Calculated properties

formula	space group	system	theory	remark	result	observed
orthorhombic CsKAu₂Se₂	Amm2	-	HSE06 hybrid DFT	-	cell parameter a 6.920 Å; unit-cell edge length b 6.994 Å; cell length c 8.877 Å; calculated density 5.595 g cm⁻³; ⟨dNN⟩ 2.781 Å; average distance between K and its 13 nearest neighbours 3.909 Å	-
SrCaLa4In2N2	I4/mmm	+1.2% uniaxial strain along [110]	r2SCAN meta-GGA	-	cell parameter a 7.291 Å; cell length c 10.18 Å; calculated density 5.773 g cm⁻³; ⟨dNN⟩ 2.757 Å; shortest Ca nearest-neighbour distance 2.473 Å; maximum distance from Ca to its first-shell neighbors 2.473 Å	-
monoclinic Zn₃AsClI₂	Pm	-	r2SCAN meta-GGA	-	cell parameter a 6.977 Å; unit-cell edge length b 4.151 Å; cell length c 6.987 Å; calculated density 4.598 g cm⁻³; ⟨dNN⟩ 2.477 Å; β (conventional cell) 90.01 degrees	-
monoclinic Ca₃WO₆	P2₁/c	-	HSE06 hybrid DFT	-	cell parameter a 5.532 Å; unit-cell edge length b 5.807 Å; cell length c 9.712 Å; calculated density 5.167 g cm⁻³; ⟨dNN⟩ 2.032 Å; β (conventional cell) 124.5 degrees	a = 5.546, b = 5.809 Å (powder X-ray diffraction, on the paper's own axes)
orthorhombic NbRuIrCo	Pmmm	-	r2SCAN meta-GGA	-	cell parameter a 3.763 Å; unit-cell edge length b 3.793 Å; cell length c 3.854 Å; calculated density 13.44 g cm⁻³; ⟨dNN⟩ 2.672 Å; shortest Ru nearest-neighbour distance 2.672 Å	-
cubic Ba₂AuP	Fm3̄m	(111) biaxial strain, ε = -1.5%	r2SCAN meta-GGA	-	cell parameter a 7.843 Å; calculated density 6.925 g cm⁻³; ⟨dNN⟩ 3.372 Å; shortest Ba nearest-neighbour distance 3.371 Å; maximum distance from Ba to its first-shell neighbors 3.468 Å; relative change in the (111) interplanar spacing 1.485 %	-
Y2Se2Te	Immm	-	r2SCAN meta-GGA	-	cell parameter a 4.247 Å; unit-cell edge length b 5.645 Å; cell length c 13.45 Å; calculated density 4.773 g cm⁻³; ⟨dNN⟩ 2.893 Å	-
tetragonal Ca₃LaFe₄C₄	I4mm	-	DFT (PBEsol)	-	cell parameter a 4.848 Å; cell length c 16.19 Å; calculated density 4.632 g cm⁻³; ⟨dNN⟩ 2.222 Å	-
cubic perovskite KMgF₃	-	-	DFT (PBEsol)	-	cell parameter a 3.988 Å; calculated density 3.151 g cm⁻³; ⟨dNN⟩ 2.159 Å; average distance between Mg and its 6 nearest neighbours 1.994 Å	a = 4.008 Å (cubic perovskite), density 3.15 g/cm³ (perovskite, single crystal, 293 K, bulk density)
trigonal CsInRuH₆	P312	-	r2SCAN meta-GGA	-	cell parameter a 4.726 Å; cell length c 6.773 Å; calculated density 4.497 g cm⁻³; ⟨dNN⟩ 1.860 Å	-
monoclinic SrLaZn₂Si₂	C2/m	-	r2SCAN meta-GGA	-	cell parameter a 7.333 Å; unit-cell edge length b 4.237 Å; cell length c 8.954 Å; calculated density 4.936 g cm⁻³; ⟨dNN⟩ 2.730 Å; average distance between Sr and its 12 nearest neighbours 3.387 Å	-
tetragonal CaZn₂Si₂	I4/mmm	-	r2SCAN meta-GGA	-	cell parameter a 4.200 Å; cell length c 10.14 Å; calculated density 4.216 g cm⁻³; ⟨dNN⟩ 2.577 Å; average distance between Si and its 5 nearest neighbours 2.471 Å	a = 4.173, c = 10.576 Å (single crystal, single-crystal X-ray diffraction)
N2O	Pnma	-	r²SCAN+D3(BJ)	doubtful	cell parameter a 5.950 Å; unit-cell edge length b 5.568 Å; cell length c 5.472 Å	-
rhombohedral Mg₃Zn₂Se₂Te₃	R3m	(101̄0) biaxial strain, ε = +2%	DFT (PBEsol)	-	cell parameter a 4.259 Å; cell length c 54.40 Å; calculated density 4.260 g cm⁻³; ⟨dNN⟩ 2.605 Å; shortest Mg nearest-neighbour distance 2.599 Å; maximum distance from Mg to its first-shell neighbors 2.825 Å	-
tetragonal LaYV₂O₈	I4̄m2	at p = 9 GPa	r2SCAN meta-GGA	-	cell parameter a 7.126 Å; cell length c 6.328 Å; calculated density 4.729 g cm⁻³; ⟨dNN⟩ 1.798 Å; shortest La nearest-neighbour distance 2.340 Å; maximum distance from La to its first-shell neighbors 2.511 Å	-
rhombohedral BaCN₂	R3̄m	(0001) biaxial strain, ε = -1%	HSE06 hybrid DFT	-	cell parameter a 4.254 Å; cell length c 15.44 Å; calculated density 3.650 g cm⁻³; ⟨dNN⟩ 1.622 Å; shortest C nearest-neighbour distance 1.229 Å; maximum distance from C to its first-shell neighbors 1.229 Å	unstrained BaCN2 (orthorhombic, Pn21a or Pnma): density 3.11 g/cm³ (single crystal, X-ray density, X-ray diffraction)
tetragonal BiCuSeO	P4/nmm	-	DFT (PBEsol)	-	cell parameter a 3.898 Å; cell length c 8.894 Å; calculated density 9.030 g cm⁻³; ⟨dNN⟩ 2.404 Å; shortest Se nearest-neighbour distance 2.485 Å; maximum distance from Se to its first-shell neighbors 2.485 Å	a = 3.921, c = 8.913 Å (ZrCuSiAs-type tetragonal, powder, XRD refinement), density 8.9 g/cm³ (ZrCuSiAs type, 298 K, theoretical density from lattice parameters)
rhombohedral PbSnTe₂	R3m	-	HSE06 hybrid DFT	-	cell parameter a 4.446 Å; cell length c 24.52 Å; calculated density 6.897 g cm⁻³; ⟨dNN⟩ 3.061 Å; shortest Te nearest-neighbour distance 3.028 Å; maximum distance from Te to its first-shell neighbors 3.389 Å	-
cubic TiNiCuAl	F4̄3m	-	r2SCAN meta-GGA	-	cell parameter a 5.909 Å; calculated density 6.346 g cm⁻³; ⟨dNN⟩ 2.559 Å	-
trigonal VInSbF₆	P3	(0001) biaxial strain, ε = -1%	r²SCAN+rVV10	-	cell parameter a 5.784 Å; cell length c 5.024 Å; calculated density 4.581 g cm⁻³; ⟨dNN⟩ 2.079 Å; shortest V nearest-neighbour distance 2.032 Å; maximum distance from V to its first-shell neighbors 2.117 Å	-
K2HfF4Cl2	C2/m	-	r2SCAN meta-GGA	-	cell parameter a 12.02 Å; unit-cell edge length b 6.044 Å; cell length c 5.079 Å; calculated density 3.644 g cm⁻³; ⟨dNN⟩ 2.259 Å; β (conventional cell) 94.13 degrees	-
CuIn2PSe2	I-4m2	at 4 GPa	r2SCAN meta-GGA	-	cell parameter a 4.078 Å; cell length c 17.06 Å; calculated density 5.644 g cm⁻³; ⟨dNN⟩ 2.442 Å; shortest P nearest-neighbour distance 2.505 Å; maximum distance from P to its first-shell neighbors 2.505 Å	-
tetragonal Zn₂GeSiN₄	I4̄	-	r2SCAN meta-GGA	-	cell parameter a 4.496 Å; cell length c 8.515 Å; calculated density 5.547 g cm⁻³; ⟨dNN⟩ 1.835 Å	-
CoPt2Ni2	I4mm	-	DFT (PBEsol)	-	cell parameter a 2.651 Å; cell length c 17.68 Å; calculated density 15.14 g cm⁻³; ⟨dNN⟩ 2.538 Å	-